DFT results

HSE predicts that AlGa<sub>2</sub>N<sub>2</sub>P (space group Imm2) ((001) in-plane biaxial strain of +0.8%) has a calculated minimum direct band gap of 1.243 eV.
r²SCAN predicts that In<sub>2</sub>Sc<sub>2</sub>Y<sub>3</sub>N<sub>7</sub> (space group R-3m) has a calculated minimum direct band gap of 1.577 eV.
B1WC gives GeS<sub>2</sub> (space group P3<sub>1</sub>21) a calculated minimum direct band gap of 3.133 eV.
Experiment gives ZnSe (F-43m) a band gap of 2.8 eV (bulk). MVS predicts that ZnSe (space group R3m) has a calculated minimum direct band gap of 2.877 eV.
GLLB-SC gives ScAlN2 (space group R3m) (at 4 GPa) a calculated minimum direct band gap of 5.634 eV.
DD-r2SCANH predicts that ordered In<sub>0.5</sub>Ga<sub>0.5</sub>S<sub>0.25</sub>Se<sub>0.75</sub> (space group Pm) ((001) in-plane biaxial strain of -1%) has a calculated minimum direct band gap of 2.054 eV.
DD-r2SCANH predicts that ordered In<sub>0.2</sub>Al<sub>0.8</sub>P<sub>0.6</sub>As<sub>0.4</sub> (space group Imm2) ((001) in-plane biaxial strain of -3.6%) has a calculated minimum direct band gap of 2.634 eV.
SCAN predicts that Ba<sub>2</sub>CN<sub>2</sub>BrI (space group Cm) (under 3 GPa pressure) has a calculated minimum direct band gap of 4.294 eV.
HSE06+D3(BJ) predicts that ordered ZrS<sub>1.25</sub>Se<sub>0.75</sub> (space group Pm) has a calculated minimum direct band gap of 1.073 eV and a direction-averaged hole mass m<sub>h</sub> (harmonic mean) of 0.506 m₀.
As measured, unstrained InCuS2 (chalcopyrite, I-42d) has a band gap of 1.5 eV. r²SCAN predicts that chalcopyrite InCuS<sub>2</sub> (space group I-42d) ((001) in-plane biaxial strain of +3%) has a calculated minimum direct band gap of 0.227 eV.
TM predicts that ordered Sn<sub>0.25</sub>Ge<sub>0.5</sub>Si<sub>0.25</sub>O<sub>2</sub> (space group Immm) has a calculated minimum direct band gap of 2.112 eV.
HSE gives CuKO (space group Cmcm) a calculated minimum direct band gap of 2.609 eV.
HSE gives ordered SnS<sub>1.5</sub>Se<sub>0.5</sub> (space group Pm) a calculated minimum direct band gap of 1.919 eV.
Measurements on MgZnO2 (alloy, P63mc) find a band gap of 4.5 eV (film). HSE06@PBE gives MgZnO2 (space group R3m) (+2% biaxial strain in the (0001) plane) a calculated minimum direct band gap of 3.385 eV.
Experimentally, unstrained Cu3PSe4 (Pmn21) has a band gap of 1.35 eV (optical band gap). HSE gives Cu<sub>3</sub>PSe<sub>4</sub> (space group P-43m) ((001) in-plane biaxial strain of +0.5%) (remark: doubtful) a calculated minimum direct band gap of 0.685 eV.
HSE gives AgBaP (space group P-6m2) (uniaxially strained by -1.5% along [0001]) a calculated minimum direct band gap of 1.417 eV, a strain energy of 1.651 meV/atom and a stress along the uniaxial loading direction (positive for tension) of -1.295 GPa.
HSE predicts that ordered In<sub>0.75</sub>Ga<sub>0.25</sub>As<sub>0.5</sub>P<sub>0.5</sub> (space group Pmm2) has a calculated minimum direct band gap of 0.976 eV.
MN15 predicts that ordered MgS<sub>0.5</sub>Se<sub>0.5</sub> (space group R-3m) has a calculated minimum direct band gap of 5.540 eV.
B3LYP predicts that ordered Ga<sub>0.8</sub>Al<sub>0.2</sub>P<sub>0.4</sub>As<sub>0.6</sub> (space group R3m) has a calculated minimum direct band gap of 2.104 eV.
HSE predicts that Na3LuCl6 (space group R3) has a calculated minimum direct band gap of 6.802 eV.
DD-PBE0 predicts that ordered Mg<sub>0.5</sub>Zn<sub>0.5</sub>S<sub>0.75</sub>Se<sub>0.25</sub> (space group P3m1) has a calculated minimum direct band gap of 3.356 eV.
Experimentally, SnO2 (P42/mnm) has a band gap of 3.54 eV. r2SCAN0 gives cassiterite (SnO<sub>2</sub>) a calculated minimum direct band gap of 4.376 eV.
GGA-PBEsol predicts that ordered Mg<sub>0.5</sub>Zn<sub>0.5</sub>S<sub>0.5</sub>Se<sub>0.5</sub> (space group P6<sub>3</sub>mc) has a calculated minimum direct band gap of 1.909 eV.
GGA-PBEsol gives ordered Rb<sub>0.75</sub>Li<sub>0.25</sub>I<sub>2</sub> (space group Cm) a calculated minimum direct band gap of 1.338 eV.